Computed values

optB88-vdW run on InPS [C2/m, monoclinic] finished: volume per atom = 26.1 Å^3/atom
r2SCAN+D3(BJ)-ATM run on C2H6S6 [P21/c] finished: volume per atom = 16.7 Å^3/atom
PBEsol run on Nb₂NiO₆ [Cmmm, orthorhombic] (remark: not the ground state) finished: volume per atom = 11.1 Å^3/atom; vs measured: Nb2NiO6 (Pbcn): volume 11.16 Å³/atom (diffraction)
r2SCAN run on In₃Cu₂Co [P3̄m1, trigonal] finished: volume per atom = 15.9 Å^3/atom
PET-MAD-S 1.6 (machine-learned potential) run on GaAlAg₂Se₄ [I4̄, tetragonal] finished: volume per atom = 24.7 Å^3/atom
CHGNet 0.3.0 (machine-learned potential) run on IrCaO₃ [P6₃22, hexagonal], under biaxial strain of +1.5% in the (0001) plane finished: volume per atom = 14.1 Å^3/atom; vs measured: unstrained IrCaO3 (Cmcm): volume 11.34 Å³/atom (298 K, diffraction)
MACE-MPA-0 (machine-learned potential) run on Zr6FeAl2 [P-62m] finished: volume per atom = 20.0 Å^3/atom; vs measured: volume 20.29 Å³/atom (diffraction)
r2SCAN run on Y₄CaSrO₈ [Amm2, orthorhombic], under biaxial strain of -2.4% in the (001) plane finished: volume per atom = 14.0 Å^3/atom
r2SCAN run on Cd₃Ir₄Fe [P4/mmm, tetragonal] finished: volume per atom = 15.7 Å^3/atom
r2SCAN run on CuPd₃Co₄ [Immm, orthorhombic] finished: volume per atom = 12.7 Å^3/atom
r2SCAN run on Cu₂Rb₂STe [Amm2, orthorhombic], [010] axis strained uniaxially by +1.5% finished: volume per atom = 34.7 Å^3/atom
PET-OMat-S (machine-learned potential) run on CrHfZr₄N₆ [C2/m, monoclinic] finished: volume per atom = 13.0 Å^3/atom
PBEsol run on Zn₇MgO₈ [Cm, monoclinic] finished: volume per atom = 11.9 Å^3/atom
PBEsol run on AlAsSSe3 [P1], -0.8% uniaxial strain along [010] finished: volume per atom = 25.1 Å^3/atom
r2SCAN+D3(BJ) run on C4Cl4S3 [P-1], +1.5% biaxial strain in the (001) plane finished: volume per atom = 21.2 Å^3/atom; vs measured: unstrained C4Cl4S3 (P-1): volume 21.18 Å³/atom (180 K, diffraction)
PBEsol run on Ga₂In₃Sb₅ [C2, monoclinic] finished: volume per atom = 32.1 Å^3/atom